Computed values

Calculations on rhombohedral Hf2TaTi3N6 in R32, #155 with SevenNet-l3i5 (machine-learned potential) yield a formation energy of -1.60 eV per atom.
With PET-OMAD-S (machine-learned potential), we obtain for HfTi3P2 in I4mm (remark: without LO-TO splitting) a highest zone-center phonon of 379 cm⁻¹.
With PBEsol, we obtain for tetragonal CsRb4AgO2Te in P4/mmm, #123 a mean electronic relative permittivity of 3.605 and a long-wavelength refractive index (mean over directions) of 1.899.
Calculations on monoclinic PoTeCl2 in C2/m, #12 with optPBE-vdW yield a formation energy of -0.52 eV per atom.
With PBEsol, we obtain for hexagonal SrLiAs in P6_3/mmc, #194 a calculated smallest direct gap of 1.223 eV.
In the lab, NbO (Pm-3m) shows a volume of 12.44 Å³/atom (diffraction). Calculations on cubic NbO in Pm-3m, #221 with PET-MAD-S 1.6 (machine-learned potential) yield a volume of 12.6 Å³ per atom.
Calculations on orthorhombic ordered Rb0.5K0.5Sr0.5Ca0.5Sb in Pmm2, #25 with PBEsol yield a mean electronic relative permittivity of 6.261 and a long-wavelength refractive index (mean over directions) of 2.502.
Calculations on monoclinic C3BrN in P2_1/m, #11 (at 1 GPa) with HSE06+D3 yield a lowest optical phonon at the zone centre (negative if imaginary) of 37.85 cm⁻¹.
Measurements on PdSe2 (Pbca) find a volume of 21.20 Å³/atom (diffraction). Calculations on cubic PdSe2 in Pa-3, #205 with HISS yield a volume of 19.9 Å³ per atom.
With PET-OMat-S+D3(BJ) (machine-learned potential), we obtain for tetragonal Hf2TiSiO8 in I-4m2, #119 (at 6 GPa) a volume of 11.2 Å³ per atom.
Calculations on B19 TiPt in Pmma, #51 with PBEsol (remark: without LO-TO splitting) yield a highest zone-center phonon of 258 cm⁻¹.
Calculations on Zr2TaSiC4 in P3m1 with HSE06 yield a volume of 14.2 Å³ per atom.
With HISS, we obtain for Zn2Sn2As3Sb in C2 (-2.4% biaxial strain in the (001) plane) a calculated band gap of 0.94 eV.
With r2SCAN, we obtain for monoclinic Ta5Cu in C2/m, #12 a mean distance from the Cu site to its 8 nearest neighbours of 2.781 Å.
With M05-2X, we obtain for Zn4SSe2Te in Amm2 a calculated band gap of 4.16 eV.
Calculations on V7Ge in Pm-3 with PBEsol yield a lowest optical phonon at the zone centre (negative if imaginary) of 147.8 cm⁻¹, an electron-phonon coupling constant λ of 0.691 and an electrons' mean free path at 300 K of 1.560 nm.
Calculations on Sc2GeC in R3m with MACE-MPA-0 (machine-learned potential) (remark: without LO-TO splitting) yield a highest zone-center phonon of 435 cm⁻¹.
With rev-vdW-DF2, we obtain for hexagonal LuSeF in P-6m2, #187 a volume of 17.3 Å³ per atom.
Calculations on tetragonal CaLaNi in I4mm, #107 with PBEsol yield a formation energy of -0.09 eV per atom.
Calculations on Ta3Rh in Fm-3m with r2SCAN yield a volume of 16.7 Å³ per atom.
With PET-OMat-S (machine-learned potential), we obtain for tetragonal TiTaGe in I4/mmm, #139 a formation energy of -0.46 eV per atom.
In the lab, unstrained LiNbO3 (ferroelectric, R3c) shows an optical gap of 3.78 eV (direct, optical absorption). Calculations on ilmenite-type LiNbO3 in R-3, #148 (+1.5% shear strain between [1-100] and [11-20]) with PBEsol yield a calculated band gap of 3.92 eV.
Calculations on trigonal TlSiTe3 in P-31m, #162 with r2SCAN+rVV10 yield a formation energy of -0.11 eV per atom.
Calculations on tetragonal Ta2Pt in I4/mcm, #140 with r2SCAN yield a phonon-limited resistivity at 300 K of 38.1 μΩ cm.
Calculations on orthorhombic TiGaSi in Cmcm, #63 (at 12 GPa) with r2SCAN yield a lattice constant a of 3.569 Å, a lattice constant b of 13.08 Å, a lattice constant c of 3.540 Å, a density of 5.855 g/cm³, a mean distance to the nearest neighbour of 2.497 Å and a shortest distance from Ga to its first shell of neighbours of 2.514 Å.
With B1WC, we obtain for CsK2Au3Br6 in C2/m a calculated band gap of 4.47 eV.
Calculations on monoclinic CrCo2Ni2 in C2/m, #12 with r2SCAN+rVV10 yield a calculated band gap of 0.00 eV.
Calculations on rhombohedral ordered Zn0.5Cd0.5SnO3 in R3, #146 with r2SCAN yield a mean electronic relative permittivity of 4.450 and a long-wavelength refractive index (mean over directions) of 2.110.
Calculations on rhombohedral MgLaAgAu in R3m, #160 with PBEsol yield a volume of 22.8 Å³ per atom.
Calculations on orthorhombic Ta2NiIrPt2Zn2 in C222, #21 (+1.6% biaxial strain in the (001) plane) with PBEsol yield a volume of 14.7 Å³ per atom.
Calculations on LN-type ZnSnO3 with r2SCAN+D3(BJ) yield a formation energy of -1.79 eV per atom.
Calculations on pseudocubic Si3P4 in P-43m with MACE-MPA-0 (machine-learned potential) yield a lowest optical phonon at the zone centre (negative if imaginary) of 121.8 cm⁻¹.